First-principles data

Crystal, Space group, Case, Theory, Remark, Result, measured
In2AgP, Cmcm, -, HSE, -, theoretical E_gap 0.0 eV, -
Si5Ge3Sn2, Cm, -, SevenNet-0 (machine-learned potential), -, θD from the mean sound velocity 262.0 K, -
Sn3Pb3S2Te4, Pm, -0.5% [100] uniaxial strain, r²SCAN, -, theoretical E_gap 0.3 eV, -
InVO4, Cmcm, +2% biaxial strain in the (001) plane, HSE, -, atomic volume 14 Å³ per atom, unstrained InVO4 (Cmcm): volume = 13.53 Å³/atom (diffraction)
body-centered cubic aluminum, -, -, SCAN, -, DOS within ~0.2 eV of EF 0.417 states/eV per atom; ⟨vF⟩ 16.50 10⁵ m/s, -
ordered Cu4Sn0.5Ge0.5, P422, -, r²SCAN, -, atomic volume 14 Å³ per atom, -
MoPb3S6Se2, C2/m, -, GGA-PBEsol, -, DOS within ~0.4 eV of EF 0.631 states/eV per atom, -
RbAlI4O12, C2, -, MACE-MPA-0 (machine-learned potential), -, atomic volume 18 Å³ per atom, -
Zr8Co2N, C2/m, -2.4% [010] uniaxial strain, PBEsol+DMFT, -, long-time d-shell moment in the paramagnet (maximum over sites) 0.116 Bohr magnetons; largest instantaneous d-shell magnetic moment 1.439 Bohr magnetons; quasiparticle mass enhancement 1/Z 1.058, -
Hf2MoPb, P4/mmm, -, MACE-MPA-0 (machine-learned potential), -, atomic volume 21 Å³ per atom, -
B3 beryllium sulphide, -, "biaxial ε∥ = -1%, (001) plane", HSE, -, theoretical E_gap 4.0 eV, unstrained BeS (F-43m): band gap = 5.5 eV
Ta2Ru4CoNi, P4/mmm, -, AM05, doubtful: it includes the strain energy of another functional's geometry, formation energy per atom -0.2 eV per atom, -
Hf3Co2Cu2, I4/mmm, pressure: 3 GPa, r²SCAN, doubtful: two programs disagree under PBEsol, max. atomic spin moment ms 1.362 Bohr magnetons, -
ordered GeCdSe0.5Te1.5, P3m1, same cell size and shape as Ge2Zn2SeTe3, MS-B86bl, -, DOS within ~0.2 eV of EF 0.273 states/eV per atom, -
SrMgTi2N4, P4mm, -, GGA-PBEsol, -, orientationally averaged effective hole mass (harmonic average) 0.356 m_0, -
C8H6N2S6, P21/c, pressure: 0.5 GPa, HSE06+D3, -, atomic volume 14 Å³ per atom, "C8H6N2S6 (P21/c) at ambient pressure: volume = 13.60 Å³/atom (150 K, diffraction)"
Ag2CdSnSTe3, Cc, -, HISS, -, theoretical minimum vertical band gap 0.997 eV, -
Pt4Ag3Sn, I4/mmm, -, r2SCAN+rVV10, -, R(589 nm) 58.25 %; RI at 589 nm 2.408; extinction coefficient at 589 nm 3.385; RI at 193 nm 1.530; extinction coefficient at 193 nm 1.661, -
Co2NiSn, P4/mmm, -, SevenNet-l3i5 (machine-learned potential), -, formation energy per atom 0.0 eV per atom, -
UIr2Si2, P4/nmm, -, GGA-PBEsol, not the ground state, R(589 nm) 55.98 %; RI at 589 nm 3.144; extinction coefficient at 589 nm 3.376; RI at 193 nm 2.214; extinction coefficient at 193 nm 2.032, -
Cr5Mo2, I4/mmm, -, vdW-DF2, -, DOS within ~0.2 eV of EF 0.874 states/eV per atom, -
TaNb2SiC4, P3m1, ordered P3m1 structure with 20% unlike-atom pairs, r²SCAN, -, DOS within ~0.4 eV of EF 0.402 states/eV per atom; energy measured from that of the P3m1 ordering with an unlike-pair fraction of 40% 3.139 meV atom⁻¹, -
TiCu5, F-43m, +0.5% [110] uniaxial strain, PET-OMAD-S (machine-learned potential), -, atomic volume 12 Å³ per atom, -
SrRuO3, I4/mcm, "+2.4% biaxial strain in the (100) plane, other dimensions held", GGA-PBEsol, -, theoretical E_gap 0.0 eV, "unstrained SrRuO3 (phase not stated): band gap = 0 eV (metallic, no gap)"
Na3NpO4, Fmmm, -, HSE06+SOC, -, theoretical E_gap 2.8 eV, -
GeBi2Se4, R-3m, -, OFR2, doubtful: it includes the strain energy of another functional's geometry, formation energy per atom -0.1 eV per atom, -
YZnPb, P63/mmc, -, TM, doubtful: it includes the strain energy of another functional's geometry, formation energy per atom -0.4 eV per atom, -
Y2SeO6, I-42m, -, r²SCAN, -, atomic volume 13 Å³ per atom, -
Sn2Re2STe7, P3m1, -, r²SCAN, -, DOS within ~0.4 eV of EF 0.560 states/eV per atom, -
SrLiBi, P-6m2, -, PET-MAD-S 1.6 (machine-learned potential), -, bulk modulus 29 GPa, -
TiMoNiSi3, Amm2, -, GGA-PBEsol, -, DOS within ~0.2 eV of EF 0.726 states/eV per atom, -
PtNi3Si2, P-6m2, -, HSE, -, DOS within ~0.2 eV of EF 0.337 states/eV per atom, -